DFT results

| Formula | Symmetry | Case | experimental value | Functional | Result |
|---|---|---|---|---|---|
| C40 VSi₂ | - | +2.25% [11-20]/[1-100] shear strain | - | DFT-LDA | electronic density of states near the Fermi level (within about 0.2 eV) 0.584 states/eV per atom; E_strain 3.284 meV/atom; shear stress 3.816 GPa |
| Mo1 Pd1 Ti1 | P4/nmm, #129 | in the VMoPd lattice | - | SCAN | electronic density of states near the Fermi level (within about 0.2 eV) 0.605 states/eV per atom |
| Al1 Ca3 N3 | P4/mmm, #123 | - | - | MS0 | electronic density of states near the Fermi level (within about 0.2 eV) 0.306 states/eV per atom |
| Fe3 Si1 | Fm-3m, #225 | uniaxial [110] strain of -3.6% | unstrained Fe3 Si1 (DO3 ordered, Fm-3m): ordered moment = 1.35 μB (for Fe, polarized neutron diffraction) | rMS-RPBEl | electronic density of states near the Fermi level (within about 0.2 eV) 0.752 states/eV per atom; ⟨vF⟩ 2.852 10⁵ m/s; spin polarization P close to the Fermi level -17.07 %; maximum local spin moment 2.513 Bohr magnetons; E_strain 11.85 meV/atom; σ (uniaxial, tension positive) -8.107 GPa |
| Ga3 Mg3 Pt2 Zn1 | P-62m, #189 | - | - | DFT-LDA | electronic density of states near the Fermi level (within about 0.2 eV) 0.278 states/eV per atom |
| Cd2 Ir1 | Fm-3m, #225 | - | - | MS0 | electronic density of states near the Fermi level (within about 0.2 eV) 0.456 states/eV per atom; ⟨vF⟩ 5.812 10⁵ m/s |
| Ag2 Au2 Ba1 Ca1 | P-3m1, #164 | - | - | r2SCAN meta-GGA | electronic density of states near the Fermi level (within about 0.2 eV) 0.334 states/eV per atom; isotropically averaged Drude plasma energy 4.221 eV; Drude ħω_p (ab-plane component) 4.715 eV; orientation-averaged ρλ product 21.72 10⁻¹⁶ Ω m²; basal-plane ρλ 17.70 10⁻¹⁶ Ω m² |
| C1 Ge1 Pb4 | Cm, #8 | - | - | mBEEF | electronic density of states near the Fermi level (within about 0.2 eV) 0.317 states/eV per atom |
| Cu7In | Fm-3m | - | - | DFT-LDA | electronic density of states near the Fermi level (within about 0.2 eV) 0.232 states/eV per atom |
| rutile VO₂ | P4₂/mnm, #136 | - | - | GGA-PBEsol | electronic density of states near the Fermi level (within about 0.2 eV) 0.507 states/eV per atom; spin polarization P close to the Fermi level 82.70 %; maximum local spin moment 0.801 Bohr magnetons |
| Ag1 Au3 Ta6 | Amm2, #38 | - | - | SCAN+rVV10 | electronic density of states near the Fermi level (within about 0.2 eV) 0.583 states/eV per atom |
| Ir1 Mo2 Ti1 | F-43m, #216 | in the TiMo₂Al lattice | - | r2SCAN meta-GGA | electronic density of states near the Fermi level (within about 0.2 eV) 0.772 states/eV per atom; ⟨vF⟩ 3.427 10⁵ m/s; isotropically averaged Drude plasma energy 4.116 eV; orientation-averaged ρλ product 11.68 10⁻¹⁶ Ω m² |
| Hf1 Ni2 Si2 | I4/mmm, #139 | under 10 GPa pressure | - | DFT-LDA | electronic density of states near the Fermi level (within about 0.2 eV) 0.506 states/eV per atom |
| B2 O6 Sr1 Tl1 | R-3, #148 | - | - | OFR2 | electronic density of states near the Fermi level (within about 0.2 eV) 0.489 states/eV per atom |
| NiBi2 | C2/m | +0.8% uniaxial strain along [001] | - | vdW-DF2 | electronic density of states near the Fermi level (within about 0.2 eV) 0.481 states/eV per atom |
| Co1 La1 Si3 | I4mm, #107 | - | - | WC | electronic density of states near the Fermi level (within about 0.2 eV) 0.390 states/eV per atom |